MnFePtCo5 in Pmmm, #47, -3.6% uniaxial strain along [001] by DFT-PBEsol (remark: doubtful) → D(E) averaged from about 0.2 eV below to about 0.2 eV above EF 1.537 states/eV per atom, spin polarisation in the vicinity of the Fermi level 3.45 %, ΔE vs. the undeformed cell 14.63 meV/atom
ZrV2N3 in P-3m1, #164 by WC → D(E) averaged from about 0.2 eV below to about 0.2 eV above EF 0.683 states/eV per atom
SnC in Fm-3m by DFT-PBEsol → D(E) averaged from about 0.2 eV below to about 0.2 eV above EF 0.416 states/eV per atom, ⟨vF⟩ 6.644 10⁵ m/s, Voigt–Reuss–Hill shear modulus 108.7 GPa, isotropic Young's modulus in the Voigt–Reuss–Hill (VRH) scheme 262.9 GPa, elastic tensor component C11 269.6 GPa, elastic tensor component C12 91.17 GPa
Ru2N in R-3m, #166 by DFT-PBEsol → D(E) averaged from about 0.2 eV below to about 0.2 eV above EF 0.997 states/eV per atom, ⟨vF⟩ 4.632 10⁵ m/s
BaGe in Cmcm by PBE+SOC → D(E) averaged from about 0.2 eV below to about 0.2 eV above EF 0.315 states/eV per atom, ⟨vF⟩ 3.566 10⁵ m/s
SrYIr4C4 in F222, #22 by DFT (LDA) → D(E) averaged from about 0.2 eV below to about 0.2 eV above EF 0.447 states/eV per atom
trinickel aluminide in Fm-3m, #225, at 6 GPa by LAK → D(E) averaged from about 0.2 eV below to about 0.2 eV above EF 0.696 states/eV per atom, ⟨vF⟩ 3.085 10⁵ m/s
NbSnS4, sheet by PBEsol+SOC → D(E) averaged from about 0.2 eV below to about 0.2 eV above EF 0.448 states/eV per atom
CsLaIrO4 in I4mm, #107 by DFT-PBE → D(E) averaged from about 0.2 eV below to about 0.2 eV above EF 0.689 states/eV per atom
FeCo2Ni in P-6m2 by DFT-PBE → D(E) averaged from about 0.2 eV below to about 0.2 eV above EF 1.092 states/eV per atom, ⟨vF⟩ 2.528 10⁵ m/s, spin polarisation in the vicinity of the Fermi level -67.87 %, largest local magnetic moment (spin contribution) 2.440 Bohr magnetons
SrZrNi4P4 in C2/m, #12 by DFT-PBE → D(E) averaged from about 0.2 eV below to about 0.2 eV above EF 0.327 states/eV per atom
rock-salt TiN in Fm-3m by DFT-PBE → D(E) averaged from about 0.2 eV below to about 0.2 eV above EF 0.426 states/eV per atom, ⟨vF⟩ 6.993 10⁵ m/s
rocksalt tin antimonide in Fm-3m, #225, +1.6% biaxial strain in the (001) plane by DFT-PBEsol → D(E) averaged from about 0.2 eV below to about 0.2 eV above EF 0.469 states/eV per atom, ⟨vF⟩ 13.16 10⁵ m/s, ΔE vs. the undeformed cell 6.784 meV/atom, average in-plane normal stress (+ tensile, − compressive) 2.272 GPa
TaVRu2 in P4/mmm, #123, -0.75% biaxial strain in the (001) plane by DFT-r2SCAN → D(E) averaged from about 0.2 eV below to about 0.2 eV above EF 0.809 states/eV per atom, ⟨vF⟩ 3.953 10⁵ m/s, ΔE vs. the undeformed cell 1.617 meV/atom, average in-plane normal stress (+ tensile, − compressive) -2.658 GPa
Nb4VC2N3 in P-6m2, -0.75% uniaxial strain along [11-20] by DFT (LDA) → D(E) averaged from about 0.2 eV below to about 0.2 eV above EF 0.488 states/eV per atom
TiCr3Al2C2 in P3m1, #156, +2.4% uniaxial strain along [11-20] by DFT-PBEsol → D(E) averaged from about 0.2 eV below to about 0.2 eV above EF 0.606 states/eV per atom, ΔE vs. the undeformed cell 6.174 meV/atom, uniaxial stress (tension positive) 7.107 GPa
SnPdSe4 in P2/m, #10 by DFT (LDA) → D(E) averaged from about 0.2 eV below to about 0.2 eV above EF 0.259 states/eV per atom
beta1-NiZn, +1% uniaxial strain along [110], other dimensions held by optB88-vdW → D(E) averaged from about 0.2 eV below to about 0.2 eV above EF 0.310 states/eV per atom, ΔE vs. the undeformed cell 0.801 meV/atom, uniaxial stress (tension positive) 2.039 GPa
rocksalt chromium nitride by DFT-PBEsol (remark: not the ground state) → D(E) averaged from about 0.2 eV below to about 0.2 eV above EF 1.263 states/eV per atom, ⟨vF⟩ 2.165 10⁵ m/s, spin polarisation in the vicinity of the Fermi level 68.91 %, largest local magnetic moment (spin contribution) 2.198 Bohr magnetons; vs measured: ordered moment = 2.4 μB (for Cr, in the orthorhombic phase below the Néel point, by neutron diffraction)
CoNiCu2 in P4mm, #99 by DFT-PBE → D(E) averaged from about 0.2 eV below to about 0.2 eV above EF 0.698 states/eV per atom, ⟨vF⟩ 3.439 10⁵ m/s, spin polarisation in the vicinity of the Fermi level -53.57 %, largest local magnetic moment (spin contribution) 1.650 Bohr magnetons
orthorhombic chromium monoboride, -2% uniaxial strain along [010] by DFT-r2SCAN → D(E) averaged from about 0.2 eV below to about 0.2 eV above EF 0.600 states/eV per atom, ⟨vF⟩ 3.662 10⁵ m/s, ΔE vs. the undeformed cell 6.124 meV/atom, uniaxial stress (tension positive) -12.26 GPa
BiRuSc2O6 in R3, #146 by DFT-PBE → D(E) averaged from about 0.2 eV below to about 0.2 eV above EF 0.490 states/eV per atom, spin polarisation in the vicinity of the Fermi level -98.51 %, largest local magnetic moment (spin contribution) 0.777 Bohr magnetons
ThAu2 in P6/mmm, #191 by DFT-r2SCAN → D(E) averaged from about 0.2 eV below to about 0.2 eV above EF 0.554 states/eV per atom, ⟨vF⟩ 5.290 10⁵ m/s
SrSnPb2 in P4/mmm, at 1.5 GPa by DFT-r2SCAN (remark: doubtful) → D(E) averaged from about 0.2 eV below to about 0.2 eV above EF 0.354 states/eV per atom, ⟨vF⟩ 5.099 10⁵ m/s